Computed values

scandium(III) nitride in P6_3/mmc, (0001)-plane biaxial strain: +1.5%
functional: LDA
cell parameter a: 3.715 Å
cell length c: 4.386 Å
density ρ: 3.736 g/cm^3
average distance from each atom to its closest neighbor: 2.145 Å
shortest Sc nearest-neighbour distance: 2.145 Å
maximum distance from Sc to its first-shell neighbors: 2.193 Å
lab value: unstrained ScN (cubic, Fm-3m): density = 4.21 g/cm³ (theoretical (fully dense) density)

C2 Si1 Zr1 in P6_3mc
functional: r2SCAN
remark: doubtful: it includes the strain energy of another functional's geometry
formation energy from the elements: -0.11 eV per atom

Hf1 O6 Pb2 Sn1 in I4mm
functional: SCAN
hole eff. mass (directional harmonic avg.): 0.692 m_e

Al1 Ga3 P4 in Amm2, (001)-plane biaxial strain: +1.5%
functional: PBEsol
lowest optical phonon frequency at Γ (imaginary shown as negative): 73.78 1/cm
mean electronic dielectric constant ε_∞: 10.17
polarization-averaged long-wavelength refractive index: 3.189

BeCdSSe in R3m
functional: LDA
hole eff. mass (directional harmonic avg.): 0.375 m_e

Br1 Cl1 Fe1, 2D sheet
functional: PBE+U
maximum local spin moment: 3.747 μB

Co6 Ga2 Mn3 Sn1 in P-3m1
functional: MACE-MPA-0 (machine-learned potential)
remark: without LO-TO splitting
ω_max(Γ): 245 1/cm

Al2 Ni1 Ru1 in P4/mmm
functional: RPBE
C13: 107.2 GPa
C33: 298.2 GPa
C44: 102.9 GPa

C2 Hf1 N3 Ta4 in R3m, at p = 8 GPa
functional: PBEsol
volume: 10.6 Å^3/atom

Co1 Pd3 Se2 Te2 in P3m1, (0001)-plane biaxial strain: +2.4%
functional: MACE-MPA-0 (machine-learned potential)
ΔE vs. the undeformed cell: 8.694 meV per atom
half-trace of the in-plane stress tensor (compression negative): 3.030 GPa

Ba3 Fe1 O6 Y1 in R-3c
functional: PBE+U
cell parameter a: 10.41 Å
cell length c: 11.64 Å

C7 Ta4 Ti2 W1 in Cm, (001)-plane biaxial strain: -0.8%
functional: PET-OMAD-S (machine-learned potential)
volume: 10.5 Å^3/atom

In2O3 in Pbca
functional: r²SCAN+D3(BJ)-ATM
volume: 12.5 Å^3/atom
lab value: In2O3 (R-3c): volume = 12.61 Å³/atom (diffraction)

Hf1 Pd4 Se5 Te5 in P3m1
functional: r²SCAN+rVV10
formation energy from the elements: -0.44 eV per atom

Ge3 O8 Pb5 in Cm, (010)-plane biaxial strain: -1%
functional: rev-vdW-DF2
ΔE vs. the undeformed cell: 0.685 meV per atom
half-trace of the in-plane stress tensor (compression negative): -0.482 GPa

Mn2SiO4 in Fd-3m, on the lattice of Co2SiO4
functional: LDA
remark: doubtful
DOS within ~0.4 eV of E_F: 0.576 states/eV per atom
spin polarization near the Fermi level: 39.10 %

CsCl-type YRh
functional: PBE
remark: doubtful
DOS within ~0.2 eV of E_F: 0.548 states/eV per atom
average electron speed at the Fermi level: 4.820 10⁵ m/s

Ge1 O4 Si1 in Cmmm, +2% axial strain in the [001] direction
functional: HSE06@PBE
calculated band gap: 4.68 eV

Bi2 Ge1 Sb2 Se7 in P3m1, (0001)-plane biaxial strain: +0.5%
functional: rVV10
(0001) out-of-plane strain: -0.550 %

Ge1 Sb2 Se4 in R-3m, +1.5% (0001) biaxial strain, out-of-plane dimension fixed
functional: r2SCAN
remark: doubtful
DOS within ~0.2 eV of E_F: 0.332 states/eV per atom

cubic strontium titanium trioxide in Pm-3m
functional: HSE06
calculated band gap: 3.29 eV
lab value: band gap = 3.1 eV (powder, diffuse reflectance)

CdI2-type titanium(IV) telluride, (0001)-plane biaxial strain: +1%
functional: LDA
remark: without LO-TO splitting
ω_max(Γ): 276 1/cm

Cu2GaInO4 in P-3m1
functional: PBE+U
calculated E_g (direct): 1.617 eV

Ge1 Sn1 in R-3m
functional: RPBE
remark: doubtful: it includes the strain energy of another functional's geometry
formation energy from the elements: 0.10 eV per atom